Within DFT-r2SCAN, MoGeSi (space group I4mm) (remark: without LO-TO splitting) is found to have a top optical phonon of 364 cm-1.
wurtzite BP was studied in DFT-PBE (remark: without LO-TO splitting), where its top optical phonon equals 798 cm-1. Measurements on BP (zinc blende, F-43m) find a highest zone-centre phonon of 794 cm⁻¹ (300 K, Raman scattering).
ordered PbSe0.5Te0.5 (space group R3m, rhombohedral) (constrained to the Hg2SeTe lattice) was studied in SevenNet-l3i5 (machine-learned potential) (remark: without LO-TO splitting), where its top optical phonon equals 133 cm-1.
Within DFT-PBE, tetragonal WO3 (space group P4/nmm, tetragonal) (-3% (110) biaxial strain) (remark: without LO-TO splitting) is found to have a top optical phonon of 1098 cm-1.
Within DFT-r2SCAN, HgInGaTe4 (space group I-4, tetragonal) (remark: without LO-TO splitting) is found to have a top optical phonon of 202 cm-1.
ordered Ge0.25Si0.75 (space group P3m1, trigonal) (+0.8% strain applied along the [0001] axis) was studied in DFT-PBEsol (remark: without LO-TO splitting), where its top optical phonon equals 487 cm-1. As measured, Ge0.25Si0.75 (diamond-type random alloy, Fd-3m) has a highest zone-centre phonon of 502 cm⁻¹ (film, 300 K, Raman scattering).
Within DFT-PBE, GaAl2 (space group I4/mmm) (remark: without LO-TO splitting) is found to have a top optical phonon of 272 cm-1.
Within PBE+D3(BJ), Ga5Al3Se8 (space group P3m1) (+2% biaxial strain in the (0001) plane, other dimensions held) (remark: without LO-TO splitting) is found to have a top optical phonon of 401 cm-1.
PbSi2C3 (space group P3m1, trigonal) was studied in DFT-PBE (remark: without LO-TO splitting), where its top optical phonon equals 862 cm-1.
Within DFT-PBE, LuIn2GaO6 (space group R3) (remark: without LO-TO splitting) is found to have a top optical phonon of 594 cm-1.
Within DFT-PBEsol, AgIn (space group P-6m2, hexagonal) (+1.5% (0001) biaxial strain) (remark: without LO-TO splitting) is found to have a top optical phonon of 154 cm-1.
A two-dimensional crystal of GaSbSe2Te (in-plane εxx = εyy = +3%) was studied in DFT-PBEsol (remark: without LO-TO splitting), where its top optical phonon equals 206 cm-1.